formula	symmetry	system	functional	result	experiment
rhombohedral Al4C3	R-3m	-	r²SCAN	volume per atom 11 Å³ per atom	volume 11.42 Å³/atom (diffraction)
ordered InSb₀.₁₂₅P₀.₈₇₅	P3m1, #156	bands: hse06, direction: slowest, kelvin: 300, field: 100, length: 50	ensemble Monte Carlo (on r2SCAN's valleys corrected by HSE06)	average electron velocity over the first 50 nm at 100 kV/cm along the slowest direction 4.73 10⁷ cm/s; MC-simulated electron mobility μ_n parallel to the electric field, slowest crystal direction 5400 cm²/(V s)	-